[HSE] TlSbO3 [P-31c]: computed band gap = 3.53 eV
[HSE] Ga2S3 [R3m]: computed band gap = 2.64 eV [measured: Ga2S3 (Cc): band gap 3.2 eV]
[r²SCAN] CuKSe [P6_3/mmc]: computed band gap = 0.56 eV
[r2SCAN+rVV10] PaCsTe3 [P6_3/mmc]: computed band gap = 0.20 eV
[r2SCAN+rVV10] ordered KW1.5Mo1.5Te3 [P2_1/m]: computed band gap = 0.07 eV
[r²SCAN] Rb2BaO4 [Fddd]: computed band gap = 2.39 eV
[GGA-PBE] OsTiP [Ima2]: computed band gap = 0.00 eV [measured: OsTiP (C22 (Fe2P type), P-62m): band gap 0 eV (a metal, no gap)]
[HSE] BiSiTe3 [P-31m]: computed band gap = 1.18 eV [measured: BiSiTe3 (R-3): band gap 0.25 eV (infrared absorption edge)]
[HSEsol] InCa3P3 [Pnma]: computed band gap = 1.58 eV
[HSE] TcNbSrKO6 [F-43m]: computed band gap = 1.32 eV
[HSE] Mg2Y3N4Cl [R-3m]: computed band gap = 1.93 eV
[r²SCAN] FeMn3Ba2Sb4 [Cmme]: computed band gap = 0.36 eV
[r²SCAN] Ti3N2 [R-3c]: computed band gap = 0.00 eV
[an optimally tuned hybrid with spin-orbit coupling] Ba2HfSnO6 [Fm-3m]: computed band gap = 6.59 eV
[HSE] AlCuGe2P4 [I-4]: computed band gap = 1.55 eV
[GGA-PBE] cubic double perovskite CoSr2SbO6, NSP calculation: computed band gap = 0.00 eV
[HSE] SnGa2Te3 [R3m]: computed band gap = 0.64 eV
[r²SCAN] SnHgNa2S4 [P-1]: computed band gap = 0.84 eV
[DD-r2SCANH with spin-orbit coupling] lanarkite (Pb2O5S): computed band gap = 5.22 eV
[r²SCAN] Mo2RuSe4 [P-1], NSP calculation: computed band gap = 0.59 eV [measured: Mo2RuSe4 (Chevrel phase, R-3): band gap 1.3 eV]
[HSE] Al2BeSe4 [I-4]: computed band gap = 3.28 eV
[GGA-PBE] Os2La3O10 [C2/m]: computed band gap = 0.00 eV
[HSE] BiHf2NbO8 [P1]: computed band gap = 3.91 eV
[HSE] ordered AuI0.5Br0.5 [P-42_1m]: computed band gap = 2.41 eV